Simulation summary

With hybrid DFT (HSE06), we obtain for the BaSbO₂Cl (1 0 0) surface (Cmcm) (11.6 Å film) an average nearest-neighbor distance of 2.354 Å, a geometric slab thickness excluding atomic radii of 11.48 Å and a shortest nearest-neighbor distance of 1.964 Å.
With DFT (r2SCAN), we obtain for Mo_Al in L12 Al₃Ti (Pm3̄m) (1 in 24) a substitution energy E_sub of -0.14 eV.
With DFT (r2SCAN), we obtain for neutral Vac_N (site 2 of 8) in Al₄GaSc₃N₈ (Cm) (32-atom cell) (remark: doubtful) a net μ_spin per cell of 0.500 Bohr magnetons and a maximum spin magnetic moment on a single atom of 0.053 Bohr magnetons.
Calculations on neutral Vac_Ge (site 3 of 7) in ordered Ge₃.₅Si₁.₅C₂ (Cm) (42-atom cell) with DFT (r2SCAN) yield a density of states N(E) averaged over approximately EF ± 0.4 eV of 0.197 states/eV per atom.
Calculations on neutral Vac_Se (site 2 of 4) in ordered In₀.₅Ga₀.₅Se (P3m1) (32-atom cell, from the pure elements) with PET-OMat-S+D3(BJ) (machine-learned potential) yield an E_f of 2.06 eV.
With DFT (r2SCAN), we obtain for Ga₂Sc₄O (I4/mmm) a volume per atom of 18.5 Å³ per atom.
Calculations on Zn₃Mg₂S₄Se (Imm2) with MACE-MPA-0+D3(BJ) (machine-learned potential) yield a volume per atom of 21.3 Å³ per atom.
Calculations on CaAs₂ (P2₁/m) with MACE-MPA-0 (machine-learned potential) yield a volume per atom of 22.9 Å³ per atom.
With PET-OMat-S (machine-learned potential), we obtain for SnAg₂BeTe₃S (P1) a volume per atom of 28.4 Å³ per atom.
Calculations on the (110) surface of In6PSb5 (C2/m) (7.9 Å film) with DFT (PBEsol) yield a surface formation energy of 0.31 J m-2.
With MS0, we obtain for Ag_Ru in Ru₂ZrBa₃O₉ (P6₃/mmc) (1 in 4) (remark: doubtful: it includes the strain energy of another functional's geometry) a substitution energy E_sub of 3.92 eV.
Calculations on Sn_As (site 2 of 4) in Ga₈P₃As₄Sb (Pm) (1 in 8) with DFT (r2SCAN) yield a substitution energy E_sub of 1.80 eV.
With hybrid DFT (HSE06), we obtain for neutral Nᵢ in PtCaN (P4₂/mmc) (24-atom cell, from the pure elements) (remark: doubtful: it includes the strain energy of another functional's geometry) an E_f of 2.66 eV.
With DFT (r2SCAN), we obtain for the RhIrLa₂Mg₄ (0 1 0) surface (Amm2) (4.1 Å film) a work function Φ of 3.04 eV.
Calculations on the ordered Hf₀.₅Zr₀.₅Ag (1 1 0) surface (P4mm) (12.1 Å film) with DFT (PBEsol) yield a density of states N(E) averaged over approximately EF ± 0.2 eV of 0.690 states/eV per atom.
With RPA@r²SCAN, we obtain for Ga3SiCPN2 (Pm) a heat of formation of -0.32 eV atom⁻¹.
With MACE-MPA-0 (machine-learned potential), we obtain for Cl_S (site 3 of 3) in AlTiLa₃S₇ (P6₃) (1 in 14) (remark: doubtful: it relaxed to a cell whose proportions differ from the given one's by over 8%) a substitution energy E_sub of -0.04 eV.
Calculations on neutral Vac_Zr in NbZrGe₂Sb₂ (P4mm) (24-atom cell) with DFT (r2SCAN) yield a density of states N(E) averaged over approximately EF ± 0.4 eV of 0.348 states/eV per atom.
With hybrid DFT (HSE06), we obtain for the Al₄Si (1 0 0) surface (I4/m) (12.5 Å film) a calculated electronic band gap of 0.00 eV.
Calculations on InHf₂Ba₃O₉ (P3̄m1) with SCAN+rVV10 yield a density of states N(E) averaged over approximately EF ± 0.4 eV of 0.690 states/eV per atom.
With r²SCAN+SOC, we obtain for Si_Ga (site 2 of 2) in SnGa₃Ag₁₂ (P4/mmm) (1 in 6) (remark: doubtful: it includes the strain energy of another functional's geometry) a substitution energy E_sub of 0.87 eV.
Calculations on the TiZrN (1 0 0) surface (Pmmn) (9.5 Å film) with DFT (r2SCAN) yield a density of states N(E) averaged over approximately EF ± 0.2 eV of 0.758 states/eV per atom.
Calculations on the Pb₃SSeTe (1 1 0) surface (C2/m) (12.4 Å film) with HISS (remark: doubtful: it includes the strain energy of another functional's geometry) yield a surface formation energy of 0.21 J m-2.
Calculations on Ce substituting for Sr in SrSiO3 (Pm-3m) (1 in 8) with PBEsol+SOC (remark: doubtful) yield a net μ_spin per cell of 1.401 Bohr magnetons, a maximum spin magnetic moment on a single atom of 1.054 Bohr magnetons and a magnitude of the largest atomic orbital magnetic moment of 0.608 Bohr magnetons.
Calculations on Zn₂Mg₂BaGe₂ (R3̄m) with DFT (PBEsol) (remark: without LO-TO splitting) yield an ω_max(Γ) of 285 1/cm.
Calculations on HgC4N2H4Br2 (C2/m) with HSE06+D3 yield a calculated largest gap near EF of 3.575 eV and a calculated energy separation between the highest filled and lowest empty states of 3.575 eV.
With r²SCAN+D3(BJ)-ATM, we obtain for the SnRbCl₃ (1 0 0) surface (P2₁/m) (16.5 Å film) a calculated electronic band gap of 3.53 eV.
Calculations on neutral Pt_Ge (site 1 of 3) in AgPt₃Ca₂Ge₄ (P4̄m2) (30-atom cell) with DFT (r2SCAN) yield a mean outward NN displacement Δr around the defect of 0.134 Å and a maximum change in position of a host atom of 0.141 Å.
Calculations on CaLaPt4Sn2 (P-6m2) with hybrid DFT (HSE06) yield a density of states N(E) averaged over approximately EF ± 0.4 eV of 0.411 states/eV per atom.
Calculations on Zn3Ta2O8 (C2/c) with HISS yield a calculated largest gap near EF of 6.418 eV and a calculated energy separation between the highest filled and lowest empty states of 6.418 eV. As measured, it has a band gap of 4.5 eV (powder, UV-Vis diffuse reflectance).
Calculations on the HfCaS₃ (1 0 0) surface (Pnma) (10.4 Å film) with PET-MAD-S 1.6+D3(BJ) (machine-learned potential) yield a surface formation energy of 0.95 J m-2.
Calculations on the HgSrO₂ (112̄0) surface (R3̄m) (11.5 Å film) with DFT (PBEsol) yield a surface formation energy of 0.52 J m-2.